First-principles data

crystal & space group & system & experimental value & functional & result \\
\hline
PbHfO₃ & Pnma, orthorhombic & - & PbHfO3 (Pbam): volume = 14.12 Å³/atom (diffraction) & r2SCAN+rVV10 & mean atomic volume 14.7 A^3/atom \\
Ba₃TaVO₈ & P-3, trigonal & gap: HSE06, wavelength: 589, thickness: 500 & - & r2SCAN with independent particles and HSE06's gap, at long wavelengths & zero-frequency IPA refractive index n(0) 2.00; long-wavelength birefringence in the independent-particle approximation 0.014 \\
Sr₂CrOsO₆ & I4/m, tetragonal & - & - & r²SCAN & calculated smallest direct gap 1.28 eV \\
CaSnO₃ & Pnma, orthorhombic & - & - & r2SCANh & ΔE_f -2.50 eV/atom \\
W₂AlSi₃ & P4mm, tetragonal & - & - & r²SCAN & shear modulus G 159 GPa; Young's modulus (Y) 384 GPa \\
ScAlO3 perovskite & Pnma & - & - & HSE06 & net magnetic moment μ 0.00 μB per atom \\
CsScF4 & P4/mmm & - & - & r2SCAN+rVV10 & mean atomic volume 18.2 A^3/atom \\
Ba2ZnAs2 & Ibam & - & - & r²SCAN & crystal density 5.29 g/cm3; energy relative to competing phases -64 meV atom⁻¹; cohesive energy per atom 3.42 eV/atom \\
CaNi₂B & P6₂22, hexagonal & - & - & PBE & mean atomic volume 13.6 A^3/atom \\
CdCO₃ & P-62c, hexagonal & - & CdCO3 (calcite type (otavite), R-3c): density = 5.0265 g/cm³ (299 K, X-ray diffraction) & r²SCAN & crystal density 4.84 g/cm3; energy relative to competing phases 60 meV atom⁻¹; cohesive energy per atom 4.89 eV/atom \\
VOF₂·H₂O & Pc, monoclinic & - & - & r2SCAN+rVV10 & ΔE_f -2.19 eV/atom \\
orthorhombic AgF₂ & - & - & band gap = 2.2 eV (alpha-AgF2, ceramic, spectroscopic ellipsometry) & HSE06 & HSE06 band gap 2.58 eV \\